First-principles data

Compound & Space group & Case & Theory & Remark & Result & measured \\
\hline
Ba1 O6 Sr1 Zr2 & P4/mmm, #123 & (001) in-plane biaxial strain of +1.2% & PBEsol & - & electron effective mass 0.49 m₀ & - \\
As1 Be2 K2 Sb1 & P$\bar{6}$m2, #187 & - & SCAN & - & volume 25.1 A^3/atom & - \\
CsI & Fm-3m & - & MACE-MPA-0 (machine-learned potential) & - & volume 58.1 A^3/atom & CsI (Pm-3m): volume = 47.62 Å³/atom (diffraction) \\
C2 Nb1 Ta1 & P4/mmm, #123 & (110)-plane biaxial strain: +1.5%, cell clamped out of plane & PBE & - & mean density of states in a window of roughly ±0.2 eV centred on E$_{F}$ 0.339 states/eV per atom; mean Fermi speed 8.556 10⁵ m/s & - \\
α′-Ag3In & Pm-3m & - & LDA & - & lowest optical-branch frequency at the BZ center (negative for an imaginary mode) 105.7 cm⁻¹ & - \\
Fe5 Ni1 & P$\bar{6}$m2, #187 & constrained to the Ru$_{5}$Ni lattice & r2SCAN & - & net spin moment 2.56 μ_B/atom & - \\
Ag1 I2 Rb1 & P$\bar{3}$m1, #164 & at p = 3 GPa & PBEsol & - & volume change -9.541 % & - \\
HfSn2S5Se & - & sheet, -2.4% biaxial strain in its plane & PET-OMat-S (machine-learned potential) & - & total energy per atom referenced to zero strain 12.22 meV per atom; mean in-plane 2D stress (positive = tensile) -2.176 N/m & - \\
Cu4C2N3F3 & P-62m & - & LDA & - & volume 12.2 A^3/atom & - \\
niobium diselenide (NbSe$_{2}$) & I4$_{1}$/a, #88 & - & MACE-MPA-0 (machine-learned potential) & doubtful & volume 23.8 A^3/atom & NbSe2 (P-6m2): volume = 21.56 Å³/atom (diffraction) \\
S1 Se1 Sn1 & - & two-dimensional (2D) nanosheet & r2SCAN & doubtful & VBM depth below vacuum 6.72 eV & - \\
magnesium silicon phosphide (MgSiP$_{2}$) & P3m1, #156 & constrained to the MgSiAs$_{2}$ lattice & r2SCAN & - & mean nearest-neighbour distance 2.337 angstrom; average distance from the P site to its 4 nearest neighbors 2.499 angstrom & - \\
Mo3 S1 Se5 & - & two-dimensional (2D) nanosheet & PBE & doubtful & electron affinity χ 4.65 eV & - \\
Ge1 Mo1 Ni1 & I4mm, #107 & - & LAK & - & mean density of states in a window of roughly ±0.2 eV centred on E$_{F}$ 0.489 states/eV per atom; mean Fermi speed 3.463 10⁵ m/s & - \\
C1 Hf2 Mo1 N2 & P3m1, #156 & (0001) in-plane biaxial strain of -1% & PET-OMat-S (machine-learned potential) & - & volume 11.3 A^3/atom & - \\
Ba1 Cu1 F1 Se1 & P4/nmm, #129 & - & PET-MAD-S 1.6 (machine-learned potential) & - & lowest optical-branch frequency at the BZ center (negative for an imaginary mode) 47.84 cm⁻¹ & - \\
strontium aluminum tantalate (Sr$_{2}$AlTaO$_{6}$) & C2/m, #12 & - & PBEsol & - & theoretical density 6.764 g/cc; mean nearest-neighbour distance 2.081 angstrom; length of lattice vector a 9.526 angstrom; lattice parameter b 5.500 angstrom; c 5.500 angstrom; lattice angle β of the conventional cell 125.3 degrees & - \\
Hf3W3C5 & Cm & +1.5% biaxial strain in the (001) plane & r²SCAN+SOC & - & mean density of states in a window of roughly ±0.4 eV centred on E$_{F}$ 0.357 states/eV per atom & - \\
C1 N4 Zr5 & C2/m, #12 & (001) in-plane biaxial strain of +1% & PBEsol & - & length of lattice vector a 10.85 angstrom; lattice parameter b 3.270 angstrom; c 7.905 angstrom; theoretical density 7.147 g/cc; mean nearest-neighbour distance 2.277 angstrom; minimum distance from Zr to its nearest neighbors 2.265 angstrom & - \\
Cd5 Mg3 S7 Se1 & R3m, #160 & - & PET-MAD-S 1.6 (machine-learned potential) & - & ΔE$_{f}$ -1.12 eV per atom & - \\
rutile stannic oxide & P4$_{2}$/mnm, #136 & - & LDA+U & - & volume 12.2 A^3/atom & volume = 11.97 Å³/atom (diffraction) \\
F8 In1 Li1 Ni2 & I422, #97 & - & PBE & - & volume 11.5 A^3/atom & - \\
H1 I1 Ni1 & P6$_{3}$/mmc, #194 & +1.5% strain along the [0001] axis, no transverse cell relaxation & PET-OMAD-S (machine-learned potential) & - & total energy per atom referenced to zero strain 1.809 meV per atom; uniaxial stress (+ tensile, − compressive) 2.200 GPa & - \\
Al1 As3 Ga1 In1 & Pmm2, #25 & - & PET-OMat-S (machine-learned potential) & - & modulus of rigidity (Hill average) 32.39 GPa; isotropic Young's modulus in the Voigt–Reuss–Hill (VRH) scheme 81.67 GPa; isotropic Poisson ratio (VRH) 0.261; empirically predicted hardness H$_{V}$ 4.891 GPa; polycrystalline longitudinal elastic wave velocity v$_{l}$ 4.603 km/s; speed of sound (shear waves, polycrystal) 2.618 km/s & - \\